FeRuSi8 (Cmmm) | HSE06 hybrid DFT | lowest zone-center optical phonon frequency (negative if imaginary): -163.8 1/cm
Ga7AlS8 (P3m1, #156), -1% strain applied along the [11-20] axis | r2SCAN+D3(BJ) (remark: without LO-TO splitting) | ω_max(Γ): 469 1/cm
Ti3TaGa2N2 (P3m1, #156) | DFT (PBEsol) | enthalpy of formation: -1.21 eV/atom
BaNi2P2 (I4/mmm, #139), biaxially strained by +3.6% in the (001) plane, cell otherwise fixed | PBEsol+DMFT | largest local d moment surviving at long times in the paramagnet: 0.060 μ_B | largest instantaneous d-electron local moment: 1.011 μ_B | ratio of the quasiparticle effective mass to the band mass: 1.194
Zr2WTi3 (R-3m, #166) | PET-OMat-S (machine-learned potential) | lowest zone-center optical phonon frequency (negative if imaginary): -31.47 1/cm
Cd7S2Se3Te2 (R3m, #160) | r2SCAN+rVV10 | enthalpy of formation: -0.67 eV/atom
MgS2 (Pa-3, #205) | SCAN | atomic volume: 18.8 Å3/atom
Tl2Ga2Se3Te (R3m), +2.4% biaxial strain in the (0001) plane | PET-OMat-S+D3(BJ) (machine-learned potential) | atomic volume: 29.8 Å3/atom
Sc4TiO8 (C2/m, #12), (010) in-plane biaxial strain of +0.75% | r2SCAN meta-GGA | longest O–X distance (X = first-shell neighbor): 2.395 Å | strain component in the direction normal to (010): -0.346 %
Pb2ZnSnTe4 (R-3m, #166) | DFT (PBEsol) | elastic modulus C33: 69.98 GPa | elastic modulus C44: 20.02 GPa | Poisson's ratio (Hill): 0.372 | v_L (polycrystal): 2.948 km/s | transverse wave speed c_T in a polycrystalline solid: 1.330 km/s | elastic-constant Debye temperature T_D: 143.8 K
CuBrCl (P2_1/m, #11) | HSE06+D3(BJ) (remark: doubtful) | total magnetic moment per atom: 0.33 μB per atom
Zr2Te3SeCl4 (Cm, #8), +4.5% shear deformation between [100] and [010] | PET-MAD-S 1.6 (machine-learned potential) | elastic strain energy: 4.881 meV/atom | shearing stress: 1.113 GPa
BaLaZr2O5 (P4/mmm), on the lattice of BaLaTi2O5 | r2SCAN+D3(BJ)-ATM | density of electronic states g(E) within roughly 0.2 eV on either side of the Fermi level: 0.157 states/eV per atom
BaBi2O4 (C2/m, #12), (100) in-plane biaxial strain of +1.2% | DFT-LDA | calculated smallest valence-to-conduction band gap at the same k-point: 2.154 eV
IrAl5 (Pmmm, #47), (010) in-plane biaxial strain of +2.4% | DFT (PBEsol) (remark: without LO-TO splitting) | ω_max(Γ): 386 1/cm
indium sulfide (In2S3) (I4_1md, #109) | r2SCAN meta-GGA (remark: without LO-TO splitting) | ω_max(Γ): 353 1/cm; vs measured: In2S3 (beta, I41/amd): highest zone-centre phonon = 368 cm⁻¹ (300 K, Raman)
InGa2AlSb4 (Amm2) | r2SCAN meta-GGA (remark: without LO-TO splitting) | ω_max(Γ): 313 1/cm
IrPdNi2Ge2 (P4mm, #99) | r2SCAN meta-GGA | bulk resistivity at room temperature: 36.3 μΩ-cm
Ba2ZrGeO6 (P4/mmm, #123) | MS0 | CBM effective mass: 0.32 m_e
KIn2F7 (Cmmm, #65) | r2SCAN meta-GGA | ε(0): 9.0
CdB2GeO6 (R-3) | revPBE0 | atomic volume: 9.9 Å3/atom
CdHgS2 (I-42d, #122) | HSE06 hybrid DFT | calculated smallest valence-to-conduction band gap at the same k-point: 1.212 eV
Co2Ni2GeTi (P4mm) | MACE-MPA-0 (machine-learned potential) (remark: doubtful: it relaxed to a cell whose proportions differ from the given one's by over 8%) | elastic modulus C11: 172.4 GPa | elastic modulus C12: 215.2 GPa | elastic modulus C13: 174.0 GPa | elastic modulus C33: 207.2 GPa | elastic modulus C44: 59.76 GPa
VOsPt2 (P4/mmm) | PET-OMat-S (machine-learned potential) | atomic volume: 14.6 Å3/atom
CsRbZn2As2 (P-3m1) | DFT (PBEsol) | lowest zone-center optical phonon frequency (negative if imaginary): 45.21 1/cm | mean κ_lat (T = 300 K): 2.223 W/mK | basal-plane (⊥ c) lattice thermal conductivity at T = 300 K: 2.884 W/mK | c-axis κ_lat at 300 K: 0.899 W/mK | orientation-averaged phonon thermal conductivity at 300 K for isotopically pure material: 2.255 W/mK
H2HgNCl (Pmma, #51) | DD-r2SCANH | calculated electronic band gap: 5.00 eV
CsNa2LaI6 (R3, #146) | WC | atomic volume: 44.2 Å3/atom
Ba2CaH6 (P-3m1, #164) | DFT (PBEsol) (remark: without LO-TO splitting) | ω_max(Γ): 1168 1/cm
YSc2Rh3Ni6 (C2/m) | HSE06 hybrid DFT (remark: doubtful: it relaxed to a cell whose proportions differ from the given one's by over 8%) | density of electronic states g(E) within roughly 0.4 eV on either side of the Fermi level: 0.249 states/eV per atom | near-E_F spin polarization: -20.26 % | largest on-site spin moment: 0.802 μ_B | ΔH_mix relative to ScRhNi2 (P4/mmm) and YRhNi2 (P4/mmm): 7.575 meV/atom
MgGeAsP (I2_12_12_1, #24) | r2SCAN meta-GGA | atomic volume: 23.3 Å3/atom
Y3RhAl3Sn2 (P-62m) | PBEsol+DMFT | largest local d moment surviving at long times in the paramagnet: 0.046 μ_B | largest instantaneous d-electron local moment: 1.177 μ_B | ratio of the quasiparticle effective mass to the band mass: 1.012
Ti2CoH2 (I4/mmm, #139) | PET-OMat-S (machine-learned potential) (remark: without LO-TO splitting) | ω_max(Γ): 1274 1/cm